First-principles data

* monoclinic YGa3N4 (yttrium gallium nitride) [Cm]: HSE06 hybrid DFT calculated Eg 2.5 eV
* hexagonal Zr-Ag-Zn compound ZrAgZn(10-10) surface [P6_3/mmc]: r2SCAN meta-GGA WF 4.8 eV
* orthorhombic Cs-Hg-Bi compound CsHg2Bi [Pnma]: r2SCAN meta-GGA V/N 37 Å3/atom
* alpha-Nb2C [Pnma], dilute Ca impurity: r2SCAN meta-GGA enthalpy of dissolution per Ca atom 3.01 eV, calcium solution energy E_sol at saturation 3.01 eV, lattice volume change per dissolved calcium atom 6.8 Å^3
* orthorhombic Sr-Pd-In compound SrPdIn4 [Cmcm]: r2SCAN meta-GGA formation energy per atom -0.6 eV atom⁻¹
* tetragonal ordered Mg0.2Hg0.4Cd0.4Te [I-4m2], interstitial Na: r2SCAN+rVV10 (remark: may include the filling of a band) Eb of one added Na atom 0.60 eV, voltage for inserting one sodium atom 0.60 V
* cubic Li-Pt-Bi compound LiPtBi [F-43m], neutral Pt vacancy: r2SCAN with the RPA's correction Pt vacancy formation energy with RPA correction 0.88 eV
* PbCu16Cd7Si8S32 [Cm]: HSE06 hybrid DFT V/N 20 Å3/atom
* Sc4CN [P2/m], interstitial He: r2SCAN meta-GGA Eb of one added He atom -1.32 eV, change in cell volume induced by one extra helium atom 2.7 Å^3, difference in total cell magnetic moment (with minus without one interstitial He atom) 0.41 Bohr magnetons
* B2 MgAg [Pm-3m]: r2SCAN meta-GGA V/N 18 Å3/atom [experimental value: volume 17.64 Å³/atom (diffraction)]
* monoclinic BaSn2Cl6 (barium tin chloride) [C2/m], (001) surface: r2SCAN+rVV10 electron affinity (semilocal DFT) 2.71 eV, semilocal IP 6.13 eV
* Ba7MgAs16S32 [P1]: DD-RSH-CAM with r2SCAN's spin-orbit coupling calculated Eg 2.9 eV
* rhombohedral Cu27Se20 (copper selenide) [R3m]: r2SCAN+rVV10 magnetic moment 0.0 μB/atom
* Sr2Zr7O16 [R-3]: an estimate of Ce³⁺'s light (r2SCAN+U ΔSCF and a learned potential's force constants) estimated ΔE_Stokes(Ce³⁺) 0.26 eV, estimated bandwidth of each component of the Ce³⁺ emission doublet at 300 K 212 meV
* tetragonal Li-Ni-Al compound LiNi4Al3 [P4/mmm]: r2SCAN meta-GGA mean E_vac for a set of vacancies 0.92 eV
* orthorhombic MoGaSi (molybdenum gallium silicide) [Cmcm], (111) surface: r2SCAN meta-GGA WF 4.5 eV
* rhombohedral La4N3F [R-3m]: r2SCAN meta-GGA volumetric mass density 6.94 g/cm^3, formation energy ΔEcp relative to the most competing phases 32 meV atom⁻¹, cohesive energy Ec 5.80 eV atom⁻¹, N(EF) 0.31 per eV per atom
* Sc2Si [I4/mcm]: r2SCAN meta-GGA V/N 20 Å3/atom
* CaMg4Sn2 [R-3m]: r2SCAN meta-GGA V/N 25 Å3/atom
* tetragonal SrO2 (strontium oxide) [I4/mmm]: an optimally tuned hybrid (PBE-based, with a spin-orbit correction) excess of the minimum direct energy gap over Eg as predicted by the optimally tuned hybrid 0.00 eV
* cubic CaZrO3 [Pm-3m]: r2SCAN meta-GGA volumetric mass density 4.28 g/cm^3, formation energy ΔEcp relative to the most competing phases 198 meV atom⁻¹, cohesive energy Ec 6.66 eV atom⁻¹ [experimental value: CaZrO3 (perovskite type, Pnma): density 4.621 g/cm³ (X-ray cell volume)]
* BiTaO4 [Pbcn]: r2SCAN meta-GGA single-particle level of the hole polaron measured from the VBM 0.91 eV, self-trapping energy EST of a hole 0.13 eV
* monoclinic ordered BeSiAs1.5P0.5 [C2]: r2SCAN+rVV10 volumetric mass density 3.76 g/cm^3, formation energy ΔEcp relative to the most competing phases 3 meV atom⁻¹, cohesive energy Ec 4.10 eV atom⁻¹
* cubic Hf-Mo-Ir compound Hf2MoIr [Fm-3m]: r2SCAN meta-GGA (remark: the magnetic order is undecided) magnetic moment 0.1 μB/atom
* triclinic InSiS3 [P1]: r2SCAN meta-GGA magnetic moment 0.0 μB/atom
* cubic Ag2O [Pn-3m]: r2SCAN+rVV10 volumetric mass density 7.28 g/cm^3, cohesive energy Ec 3.19 eV atom⁻¹ [experimental value: density 7.14 g/cm³ (298 K), cohesive energy 849.32 kJ/mol (298 K)]
* monoclinic Gd7ScMo12O48 (gadolinium scandium molybdenum oxide) [Cm]: r2SCAN meta-GGA calculated Eg 3.9 eV
* orthorhombic Na2SiO3(100) surface [Cmc2_1]: r2SCAN meta-GGA specific surface energy 0.5 J/m^2
* rhombohedral Ba3Ta4O12F2 [R-3m]: r2SCAN meta-GGA G-modulus 96 GPa, tensile modulus 237 GPa
* Sc5Al2Ge2 [Pnma], (010) surface: r2SCAN+rVV10 specific surface energy 1.6 J/m^2
* Sm5Ga2Bi [I4/mcm]: r2SCAN meta-GGA bulk modulus 54 GPa
* Mg4In2N [I41/amd]: r2SCAN meta-GGA G-modulus 49 GPa, tensile modulus 119 GPa